Simulation summary

1. Hf4CN3 (P6_3/mmc): r2SCAN volume 12.0 Å³/atom
2. LaNiSn3 (I4mm): r2SCAN+rVV10 volume 23.8 Å³/atom
3. Ba2HBr2F (P4/nmm): r2SCAN volume 25.5 Å³/atom
4. SrYSi4N7 (P6_3mc): r2SCAN+rVV10 volume 11.8 Å³/atom [observed: volume = 11.57 Å³/atom (diffraction)]
5. SrBi2Se4 (R-3m): rev-vdW-DF2 volume 29.5 Å³/atom
6. Cu4NiSe4 (I-42m): r2SCAN volume 18.7 Å³/atom
7. Zr3As2 (Pnma): r2SCAN volume 20.2 Å³/atom
8. cubic RbSrCl3: r2SCAN volume 36.0 Å³/atom
9. Tm2S3 (Ia-3): r2SCAN volume 24.3 Å³/atom [observed: volume = 24.35 Å³/atom (diffraction)]
10. NaAsTe2 (C2/c): r2SCAN+rVV10 volume 30.5 Å³/atom
11. Sc4AsTe3 (I4/mmm): r2SCAN+rVV10 volume 24.1 Å³/atom
12. E-phase TiNiSi: r2SCAN volume 13.0 Å³/atom [observed: volume = 13.19 Å³/atom (diffraction)]
13. SmGa2 (P6/mmm): r2SCAN volume 21.7 Å³/atom [observed: volume = 21.66 Å³/atom (diffraction)]
14. Fe2GaSi (P4/mmm): r2SCAN volume 10.9 Å³/atom
15. SmYS2 (R-3m): r2SCAN volume 21.9 Å³/atom
16. BaMg2Al2N4 (Cm): r2SCAN volume 12.8 Å³/atom
17. ZrNbP (Pnma): r2SCAN volume 17.1 Å³/atom [observed: volume = 17.08 Å³/atom (diffraction)]
18. Ga3Se (R-3m): r2SCAN+rVV10 volume 19.6 Å³/atom
19. CaRu3B2 (P6/mmm): r2SCAN volume 13.2 Å³/atom
20. K2HfTeO6 (R3), treated as non-magnetic: r2SCAN volume 15.7 Å³/atom
21. MgBeSi2Sb4 (I-4): r2SCAN volume 27.4 Å³/atom
22. Sr2HCl2F (P4/nmm): r2SCAN volume 19.7 Å³/atom
23. BeGeAsP (Cc): r2SCAN+rVV10 volume 18.4 Å³/atom
24. CrTaO4 (I41md): r2SCAN+U volume 10.9 Å³/atom